CdIn2SiN4 (I-42m, no. 121)
functional: DFT-HSE06
effective mass of electrons: 0.18 m0

Nd3SnN (Pm-3m, no. 221)
functional: AM05+U+SOC
net magnetization: 1.85 μB/atom

Ta10MoW (C2/m, no. 12)
functional: TM
calculated bandgap energy: 0.00 eV

ZrMoRu (I4mm, no. 107)
functional: HSE12s
calculated bandgap energy: 0.00 eV

AlN (R3m), +0.8% uniaxial strain along [0001]
functional: rSCAN
V/N: 10.4 Å3/atom
experiment: unstrained AlN (P63mc): volume = 10.43 Å³/atom (diffraction)

In2Ga2AsSbP2 (Pm), at 2 GPa
functional: HISS
calculated bandgap energy: 1.16 eV

Au3Sn4 (C2/m, no. 12)
functional: SevenNet-l3i5 (machine-learned potential)
formation energy: -0.16 eV atom⁻¹

InGaAl2P4 (P-42m, no. 111), uniaxial ε_[001] = +2.4%, ε⊥ = 0
functional: DFT-PBEsol
remark: without LO-TO splitting
highest optical phonon frequency at Γ: 409 1/cm

zinc-blende GeC (F-43m)
functional: DFT-HSE06
calculated bandgap energy: 2.39 eV

Hf2Sn (I4/mcm, no. 140)
functional: DFT-PBEsol
bulk modulus B0: 123 GPa

SrBe2P2 (P-3m1, no. 164)
functional: DFT-PBEsol
lowest optical phonon frequency at Γ (imaginary shown as negative): 120.6 1/cm

BaGeS2 (Pm, no. 6)
functional: DFT-PBEsol
formation energy: -1.26 eV atom⁻¹